Computed values

alpha-NaS (P-62m) (at 2 GPa) was studied in PBE, where its calculated energy band gap equals 0.82 eV. Zr2SiGeO8 (Pmmm) was studied in HSE06@PBE, where its calculated energy band gap equals 3.29 eV. Within HSE06@PBE, C<sub>8</sub>Si<sub>7</sub>Zr (Pm, no. 6) is found to have a calculated energy band gap of 2.55 eV. GeO<sub>2</sub> (C2/c, no. 15) was studied in HSE06@PBE, where its calculated energy band gap equals 4.76 eV. As measured, GeO2 (rutile, P42/mnm) has a band gap of 4.6 eV (single crystal, spectroscopic ellipsometry). TiCoGe2Si2 (R3m) was studied in WC, where its calculated energy band gap equals 0.00 eV. GaInSeTe (P-3m1, no. 164) was studied in optB86b-vdW, where its calculated energy band gap equals 0.00 eV. cristobalite-type BAsO4 (I-4) was studied in GW (G0W0 from PBE), where its calculated energy band gap equals 7.12 eV. Within revPBE+D3(BJ), Ag<sub>2</sub>Ba<sub>2</sub>CTe (P-6m2, no. 187) (in the unit cell of Ba<sub>2</sub>Ag<sub>2</sub>CSe) (remark: doubtful: the gap is so narrow that the bands may be crossed or inverted) is found to have a calculated energy band gap of 0.12 eV. La<sub>3</sub>O<sub>6</sub>Sc (P3m1, no. 156) was studied in PBE0, where its calculated energy band gap equals 5.82 eV. Within HSE06@PBE, O<sub>5</sub>Ta<sub>2</sub> (Pmmn, no. 59) is found to have a calculated energy band gap of 4.04 eV. In experiments on O5Ta2 (phase not stated), the band gap is 4.0 eV (n-type). Within GW (G0W0 from PBE), AsGa<sub>2</sub>In<sub>2</sub>P<sub>3</sub> (R3m, no. 160) is found to have a calculated energy band gap of 0.86 eV. Within LDA, In2Ga3AlP6 (Cm) (at 9 GPa) is found to have a calculated energy band gap of 0.00 eV.